First-principles data

Mg3Pd4Sn2 (P-3m1) / PET-MAD-S 1.6 (machine-learned potential) / volume: 17.0 Å³/atom
Ba6Se4S (C2/m), -2% biaxial strain parallel to (100) / PBEsol / volume: 36.7 Å³/atom
PbHgTe2 (P4/mmm) / PBEsol / volume: 28.8 Å³/atom
ZnSiO3 (zinc metasilicate) (Ibam), [001] axis strained uniaxially by +2% / MS1 / volume: 14.1 Å³/atom; vs observed: unstrained ZnSiO3 (C2/c): volume = 11.05 Å³/atom (diffraction)
D022 TaPd3, under 10 GPa pressure / PET-OMAD-S (machine-learned potential) / volume: 14.3 Å³/atom; vs observed: TaPd3 (I4/mmm) at ambient pressure: volume = 15.01 Å³/atom (diffraction)
Cu2InAlS2Se2 (P1), at 1.5 GPa / r2SCAN / volume: 20.9 Å³/atom
CaMgSb (I4/mmm), -3% uniaxial strain along [001] / PBEsol / volume: 25.5 Å³/atom
Na4AgI5 (R-3m) / HSE06 / volume: 33.0 Å³/atom
Nb7Si (I4/mmm) / AM05 / volume: 16.9 Å³/atom
V4ZnC2As (P-6m2), [11-20] axis strained uniaxially by -1.5% / r2SCAN / volume: 11.7 Å³/atom
Hf5Au (C2/m) / PBEsol / volume: 20.5 Å³/atom
V2CrRh9 (P4/mmm) / HSE06 (remark: doubtful) / volume: 13.4 Å³/atom
In3GaAl2Sb6 (Cm), ordering with Cm symmetry, 67% of pairs unlike / HSE06 / volume: 32.0 Å³/atom
TiTaV2C4 (C2/m) / PET-OMat-S (machine-learned potential) / volume: 9.9 Å³/atom
Hf4TeSe3 (C2), -0.8% biaxial strain parallel to (010) / PBEsol / volume: 19.7 Å³/atom
In3Y3RhCuZn (P-62c) / r2SCAN / volume: 21.4 Å³/atom
Sc2IrCu (Fm-3m) / optB86b-vdW / volume: 16.6 Å³/atom
B2PN (Amm2) / rev-vdW-DF2 / volume: 12.2 Å³/atom
Al2Si2O7 (Fd-3m) / r2SCAN / volume: 8.3 Å³/atom
ZrWCoSi2 (I-4m2), +3% biaxial strain parallel to (001) / PBEsol / volume: 15.3 Å³/atom
SrGa4Ge3 (P4/mmm) / MACE-MPA-0 (machine-learned potential) (remark: doubtful: it relaxed to a cell whose proportions differ from the given one's by over 8%) / volume: 23.0 Å³/atom
YSc2Pd3 (P4/mmm) / PBEsol / volume: 18.5 Å³/atom
Na3AuTe2 (I4_132), [111] axis strained uniaxially by +3.6% / MACE-MPA-0 (machine-learned potential) / volume: 31.6 Å³/atom
HfZrSnSe6 (P3m1) / PBEsol / volume: 24.4 Å³/atom